Calculated properties

| crystal | space group | case | functional | remark | result | experiment |
|---|---|---|---|---|---|---|
| lithium gallium disulfide | Pna2_1 | - | PBEsol | - | lattice constant a 6.545 Å; lattice constant b 7.894 Å; lattice constant c 6.245 Å; density 2.898 g/cm³; mean distance to the nearest neighbour 2.321 Å | a = 6.519, b = 7.872, c = 6.238 Å (diffraction, on the paper's own axes), density = 2.94 g/cm³ (calculated X-ray density) |
| LuTaO4 | P2/c | -0.75% uniaxial strain along [100] | PBE | doubtful: this method may have relaxed the cell to another structure than the given one | lattice constant a 4.969 Å; lattice constant b 5.782 Å; lattice constant c 5.261 Å; density 9.241 g/cm³; mean distance to the nearest neighbour 1.982 Å; shortest distance from O to its first shell of neighbours 1.901 Å | LuTaO4 (M'-type fergusonite, P2/a, P2/c): a = 5.237, b = 5.424, c = 5.058 Å (ceramic, P2/a setting, powder XRD, on the paper's own axes); unstrained LuTaO4 (phase not stated): density = 9.75 g/cm³ |
| Eu3CrC3 | P6_3/m | - | PBE+U | - | lattice constant a 7.868 Å; lattice constant c 5.332 Å | - |
| MoV3O8 | C2/m | +1.5% biaxial strain in the (001) plane | r2SCAN | - | lattice constant a 9.357 Å; lattice constant b 5.855 Å; lattice constant c 4.521 Å; density 5.052 g/cm³; mean distance to the nearest neighbour 1.937 Å; shortest distance from V to its first shell of neighbours 1.929 Å | - |
| Rb2Co3CrF12 | C2/m | - | PBE+U | - | lattice constant a 12.67 Å; lattice constant b 7.359 Å; lattice constant c 7.432 Å; β of the conventional cell 125.2 ° | - |
| Fe2Co3PtNi2 | Pmmm | -1% biaxial strain in the (001) plane | PBEsol | - | lattice constant a 3.548 Å; lattice constant b 3.562 Å; lattice constant c 7.079 Å; density 11.15 g/cm³; mean distance to the nearest neighbour 2.465 Å; shortest distance from Ni to its first shell of neighbours 2.464 Å | - |
| Ca2FeRh4C4 | Fmmm | - | PBE | - | lattice constant a 5.357 Å; lattice constant b 9.749 Å; lattice constant c 10.71 Å | - |
| monoclinic GaAlO3 | - | -1.2% biaxial strain in the (010) plane | PBE | - | lattice constant a 12.02 Å; lattice constant b 3.010 Å; lattice constant c 5.716 Å; density 4.796 g/cm³; mean distance to the nearest neighbour 1.853 Å; shortest distance from Al to its first shell of neighbours 1.856 Å | - |